Computed values

Pt2CuAl3 (P4/mmm, #123) / r²SCAN / N(E) within ~0.4 eV of EF: 0.272 states/eV per atom / ω_max(Γ) of the simulation cell: 343.6 cm-1
HfTi2Mg (P4/mmm) / DFT-LDA / mean atomic volume: 17.8 Å^3/atom
Mg3BeSe4 (P-43m, #215) / AM05 / computed bandgap energy: 2.72 eV
CsCl-type TiCu, constrained to the TiRu lattice / optB86b-vdW / N(E) within ~0.2 eV of EF: 0.875 states/eV per atom / average Fermi velocity: 2.878 10⁵ m/s / spin polarization near the Fermi level: -4.15 % / maximum site-projected spin moment: 0.598 μ_B
ScNiCuZn (F-43m) / GGA-PBEsol / room-temperature resistivity: 22.3 micro-ohm cm
LiCd2GaS4 (I-42m, #121), constrained to the LiZn2GaS4 lattice / GGA-PBEsol / static dielectric constant κ: 8.1
TiCu2Pt2 (I4/mmm, #139) / r²SCAN / ρ_calc: 13.28 g/cm^3 / average distance from each atom to its closest neighbor: 2.519 Å / lattice constant a: 3.278 Å / lattice constant c: 13.15 Å / average distance from the Pt site to its 14 nearest neighbors: 2.865 Å
NaMgAsO4 (I-4, #82) / r²SCAN (remark: doubtful) / hole conductivity effective mass (directional harmonic mean): 5.903 m_e
trimanganese silicide (Mn3Si) (P6_3/mmc, #194) / HSE (remark: not the ground state; doubtful; without LO-TO splitting) / highest phonon wavenumber at q = 0 (without LO–TO splitting): 266 cm-1
Ga2Al2P3Sb (P3m1, #156) / GGA-PBEsol / bulk elastic modulus: 74 GPa
Ti3TaC2As2 (P3m1) / r²SCAN / ΔHf: -0.99 eV per atom
L12 Pt3Sn / rev-vdW-DF2 / mean atomic volume: 16.8 Å^3/atom [expt.: volume 16.00 Å³/atom (diffraction)]
GeSiC (Imm2), +3% uniaxial strain along [100], other dimensions held / HSE (remark: doubtful) / computed bandgap energy: 0.44 eV
B2 cobalt monoaluminide (Pm-3m, #221) / PET-OMAD-S (machine-learned potential) / Hill shear modulus: 114.3 GPa / Young's modulus E in the Hill approximation: 283.0 GPa / elastic stiffness coefficient c11: 287.0 GPa / elastic stiffness coefficient c12: 126.5 GPa / elastic stiffness coefficient c44: 144.9 GPa / ω_max(Γ) of the simulation cell: 363.3 cm-1 [expt.: Young's modulus 294 GPa (B2)]
VRh3 (Pm-3m), +2.4% uniaxial strain along [001], other dimensions held / PET-MAD-S 1.6 (machine-learned potential) (remark: without LO-TO splitting) / highest phonon wavenumber at q = 0 (without LO–TO splitting): 226 cm-1
NaCuC2 (P4/mmm, #123), -0.5% strain applied along the [100] axis / mBEEF / mean atomic volume: 17.3 Å^3/atom